Calculated properties

Compound	Symmetry	Case	observed	Theory	Remark	Result
orthorhombic MnNiZn₂Te₄	Pmm2, No. 25	-	-	PBE	doubtful	cell parameter a 4.317 Å; b-axis lattice constant 8.586 Å; unit cell dimension c 6.105 Å; mass density 5.538 g/cm^3; average nearest-neighbor distance 2.599 Å; smallest first-neighbour distance of zinc 2.661 Å
tetragonal RbK₂Ni₂F₇	I4/mmm, No. 139	-	-	PBE+U	-	cell parameter a 4.096 Å; unit cell dimension c 21.46 Å
monoclinic ordered NiGe₀.₂₅Si₀.₇₅	Pm, No. 6	-2% biaxial strain in the (001) plane	-	PBEsol	-	cell parameter a 5.077 Å; b-axis lattice constant 3.291 Å; unit cell dimension c 5.714 Å; mass density 6.811 g/cm^3; average nearest-neighbor distance 2.266 Å; smallest first-neighbour distance of germanium 2.309 Å
rutile-type rhodium dioxide	-	+2.25% uniaxial strain along [110]	unstrained RhO2 (P42/mnm): a = 4.487, c = 3.089 Å (powder X-ray diffraction); unstrained RhO2 (tetragonal, P42/mnm): density 7.2 g/cm³ (298 K)	PBEsol	-	cell parameter a 4.515 Å; unit cell dimension c 3.057 Å; mass density 7.192 g/cm^3; average nearest-neighbor distance 1.951 Å; smallest first-neighbour distance of oxygen 1.933 Å; longest O bond length in the first coordination shell 1.977 Å
orthorhombic Ti₂TaNbSi₂Ge₂	Pmm2, No. 25	-1% biaxial strain in the (010) plane	-	PBE	-	cell parameter a 3.583 Å; b-axis lattice constant 4.685 Å; unit cell dimension c 7.500 Å; mass density 7.530 g/cm^3; average nearest-neighbor distance 2.556 Å; smallest first-neighbour distance of titanium 2.518 Å
rhombohedral Li₂NbBiO₆	R3, No. 146	-	-	LDA	-	cell parameter a 5.294 Å; unit cell dimension c 13.97 Å; mass density 6.051 g/cm^3; average nearest-neighbor distance 1.999 Å
rhombohedral InGaAl₂O₆	R3, No. 146	+1.2% biaxial strain in the (0001) plane	-	PBE	-	cell parameter a 5.114 Å; unit cell dimension c 13.62 Å; mass density 5.402 g/cm^3; average nearest-neighbor distance 1.944 Å; smallest first-neighbour distance of aluminum 1.896 Å; longest Al bond length in the first coordination shell 2.027 Å
trigonal HfTiWN₃	P3m1, No. 156	-	-	PBE	-	cell parameter a 3.086 Å; unit cell dimension c 7.653 Å; mass density 11.89 g/cm^3; average nearest-neighbor distance 2.176 Å